{"formula": "ZrGeO4", "sg": "Cmmm", "case": "at 4.5 GPa", "xc": "DFT-PBEsol", "calculated energy band gap [eV]": 1.4}
{"formula": "CaTiO3", "sg": "Pm-3m", "case": "on the lattice of SrTiO3", "xc": "PBE0", "calculated energy band gap [eV]": 4.0, "lab value": "unstrained CaTiO3 (Pnma): band gap 3.4 eV (single crystal)"}